compound, space group, system, theory, remark, result, lab value
monoclinic S4Se2Sn3Te2Ti, "Cm, No. 8", -, LDA, -, atomic volume 25.0 Å^3/atom, -
W2FeB2, Immm, -, PBE, -, atomic volume 10.4 Å^3/atom, -
LiNbO3-type GeO3Zn, "R3c, No. 161", "(11-20)-oriented surface, 5.0 Å slab", rigid-ion Morse (force field), -, surface energy γ 1.75 J/m2, -
orthorhombic BaO6SrTiZr, "Pmm2, No. 25", -, MACE-MPA-0+D3(BJ) (machine-learned potential), -, formation energy from the elements -3.39 eV per atom, -
hexagonal AgIn, "P-6m2, No. 187", -, LDA (VWN), -, average DOS within approximately ±0.4 eV of the Fermi level 0.324 states/eV per atom, -
AlBNSb, P3m1, "(11-20) surface, 6.8 Å film", r²SCAN, -, CBM depth below vacuum 3.91 eV, -
rock-salt AgCl, "Fm-3m, No. 225", "(001)-oriented surface, 10.9 Å slab", PBEsol, -, calculated band gap Eg 0.95 eV, bulk AgCl (Fm-3m): band gap 3.0 eV
cubic SeTe3Zn4, "P-43m, No. 215", -, PBE+U, -, "orientationally averaged effective hole mass (harmonic average) 0.189 m₀; shear modulus (VRH average) 22.89 GPa; isotropic Young's modulus in the Voigt–Reuss–Hill (VRH) scheme 58.80 GPa; ω_max(Γ) of the simulation cell 180.0 cm-1; energy of mixing ΔE_mix (reference states: ZnSe and ZnTe, both in space group F-43m) 15.80 meV per atom", -
Cu2Mn2AsSb, P4mm, "neutral Cu vacancy, 24-atom cell", PBEsol, -, average outward breathing displacement of the defect's nearest neighbours -0.035 Å; largest displacement of a host atom 0.223 Å, -
MnFe, P4/mmm, "(110) surface, 6.9 Å film", PBEsol, doubtful, average DOS within approximately ±0.2 eV of the Fermi level 1.729 states/eV per atom, -
tetragonal GaTe, "I4/mcm, No. 140", -, LDA, -, formation energy from the elements -0.21 eV per atom, "GaTe (C2/m): formation enthalpy -78 kJ/mol, or -0.40421 eV/atom (298 K, calorimetry)"
tetragonal SrHfO3, I4/mcm, "(100) surface, 11.4 Å film", r²SCAN, -, calculated minimum vertical band gap 4.485 eV, "SrHfO3 (Pnma): band gap 6.1 eV (film, spectroscopic ellipsometry)"
monoclinic AsLiSe2, "Cc, No. 9", "(010)-oriented surface, 13.5 Å slab", PBE, -, E_vac − E_VBM 5.17 eV, -
hexagonal AgAl2Cu, "P-6m2, No. 187", "(11-20)-oriented surface, 7.1 Å slab", PBEsol, doubtful, average DOS within approximately ±0.2 eV of the Fermi level 0.322 states/eV per atom, -
monoclinic GeSi, "Pm, No. 6", "Ga substituting for Si (next to 4 Ge), 1 of 16 replaced", PBE, -, length of lattice vector a 6.554 Å; cell length b 3.939 Å; lattice parameter c 6.869 Å; average nearest-neighbor distance at the 4-coordinate dopant site 2.462 Å; relative change in volume per atom 0.494 %, -
Hg2ZnTe3, Imm2, "(010) surface, 20.6 Å film", HSEsol, -, calculated minimum vertical band gap 0.948 eV, -